First-principles data

Ge2Si7C (Imm2), +4.5% shear strain between [010] and [100] by HSE06 → calculated energy gap 0.4 eV
Ti3Mo2Al (P4/mmm), at 12 GPa by PBEsol → calculated energy gap 0.0 eV
Kr (Im-3m) by PBEsol+D3(BJ) → calculated energy gap 7.2 eV [experiment: Kr (solid, Fm-3m): band gap 11.6 eV (single crystal)]
Pt3IrGe4 (C2/m) by HSE06 → calculated energy gap 0.0 eV
AgAuSrO2 (C2/c) by HSE06 → calculated energy gap 2.7 eV
MnCo4Al2In (Pmmm) by PBEsol → calculated energy gap 0.0 eV
PtAg3 (Pm-3m), +2.4% shear strain between [001] and [110] by HSE06 → calculated energy gap 0.0 eV
CsLi3Ta4O12 (Im-3) by N12 → calculated energy gap 2.5 eV
C8H14O4 (P1), +0.5% biaxial strain in the (010) plane by r²SCAN0 → calculated energy gap 7.9 eV
GeSe2 (Fdd2), +2.4% biaxial strain in the (100) plane by HSE06 → calculated energy gap 2.6 eV [experiment: unstrained GeSe2 (amorphous): optical gap 2.1 eV (298 K)]
Zr6Co4AgAu (I4/mmm), +0.5% uniaxial strain along [001] by PBEsol → calculated energy gap 0.0 eV
ScAg2InS4 (P2/m), on the lattice of ScAg2BiS4 by HSE06 → calculated energy gap 0.9 eV
Mg2SnCdSe4 (C2/m), -1.5% biaxial strain in the (010) plane by HSE06 → calculated energy gap 0.8 eV
Ag2B2SSe3 (C2), C2 order with 33% unlike pairs by HSE06 → calculated energy gap 2.7 eV
CdZn2HgSe3Te (Cm), Cm order with 50% unlike pairs by GW (G0W0 from r²SCAN) → calculated energy gap 1.0 eV
Ti4Ru2NiAl9 (P4mm), +3% uniaxial strain along [001], other dimensions held by rMS-RPBEl → calculated energy gap 0.0 eV
Mg2Ta2O7 (C2/m) by PBEsol → calculated energy gap 3.8 eV
C15 CaNi2 (Fd-3m) by HSEsol → calculated energy gap 0.0 eV [experiment: band gap 0 eV (a metal, no gap)]
ScPb2TaO6 (I4/m), at 6 GPa by mBJ → calculated energy gap 3.5 eV
TaNbSi2P2 (Pm) by PBEsol → calculated energy gap 0.0 eV
AgGaP2Se6 (P-31c) by GW (G0W0 from HSE06) → calculated energy gap 1.8 eV [experiment: AgGaP2Se6 (β, trigonal): band gap 1.91 eV]
BeP2 (P21/c), at 5 GPa by PBEsol0 → calculated energy gap 2.3 eV
HgGe2SnTe4 (Cmmm) by HSE06 → calculated energy gap 0.0 eV
SnMoS4 (Pmma), +0.8% biaxial strain in the (010) plane by rev-vdW-DF2 → calculated energy gap 0.0 eV